Br2Cl3F3 (Cm), [010] axis strained uniaxially by -1.2% by PET-MAD-S 1.6+D3(BJ) (machine-learned potential) -> volume per atom 21 Å³ per atom
Ta3Ge5 (P4/mmm) by r2SCAN -> lattice parameter a 4.290 angstrom, cell length c 7.289 angstrom, D_calc 11.21 g/cm³, mean NN distance 2.808 angstrom
Sn2O3H2 (R-3) by r2SCAN+D3(BJ) (remark: doubtful: the cells may differ in a second way, such as a distortion that only some of them made, so their differences needn't come from the stated change) -> calculated VBM–CBM gap 1.7 eV
cubic Li3Bi (Fm-3m) by PET-OMat-S (machine-learned potential) -> lowest optical phonon frequency at Γ (imaginary shown as negative) 151.0 cm^-1
δ′-NbN (P63/mmc) by PET-OMAD-S (machine-learned potential) -> lowest optical phonon frequency at Γ (imaginary shown as negative) 182.5 cm^-1
TiSrO3 (P4mm), with the lattice vectors of BaTiO3 by PET-MAD-S 1.6 (machine-learned potential) (remark: without LO-TO splitting) -> highest-frequency Γ mode without LO–TO splitting 565 cm^-1 [experimental value: unstrained TiSrO3 (cubic perovskite, Pm-3m): highest zone-centre phonon = 544 cm⁻¹ (single crystal, 300 K, infrared ellipsometry)]
CuNi2Co (P2/m) by PBEsol -> calculated VBM–CBM gap 0.0 eV
rock-salt HfC by PBE -> density of states within about 0.2 eV of the Fermi energy 0.137 states/eV per atom, G_VRH 188.8 GPa, aggregate Young's modulus Y (VRH) 448.9 GPa, second-order elastic constant C11 511.9 GPa, second-order elastic constant C12 104.5 GPa, second-order elastic constant C44 179.5 GPa [experimental value: shear modulus = 186 GPa (average shear modulus), Young's modulus = 460 GPa, C11 = 500 GPa, C12 = 114 GPa (B1 NaCl, 298 K), C44 = 180 GPa (B1 NaCl, 298 K)]
Pt4S3Se4Te (Cm) by r2SCAN+D3(BJ) -> D_calc 8.795 g/cm³, mean NN distance 2.401 angstrom, lattice parameter a 26.43 angstrom, unit-cell edge length b 3.632 angstrom, cell length c 5.205 angstrom, ∠(a, c) of the conventional cell 93.83 deg
SnMo2HfS8 (C2/m) by SCAN -> density of states within about 0.4 eV of the Fermi energy 0.480 states/eV per atom
NbTaSeSTe2 (P3m1) by MS2 -> density of states within about 0.4 eV of the Fermi energy 0.718 states/eV per atom
rock-salt LaP by PBEsol -> volume per atom 27 Å³ per atom [experimental value: volume = 27.34 Å³/atom (diffraction)]
HfZrTiTe6 (P3m1) by optB88-vdW -> density of states within about 0.2 eV of the Fermi energy 0.346 states/eV per atom
Ge2Sn3SiN8 (Pm), -0.75% isotropic strain within the (100) plane by r2SCAN -> lattice parameter a 8.396 angstrom, unit-cell edge length b 3.192 angstrom, cell length c 8.372 angstrom, D_calc 5.442 g/cm³, mean NN distance 1.858 angstrom, minimum first-shell coordination distance d_min of N 1.729 angstrom
face-centered cubic Ta by PBE -> density of states within about 0.2 eV of the Fermi energy 1.176 states/eV per atom, Fermi-surface average of vF 5.799 10⁵ m/s
Tl2S, two-dimensional (2D) nanosheet by LDA -> EA 3.7 eV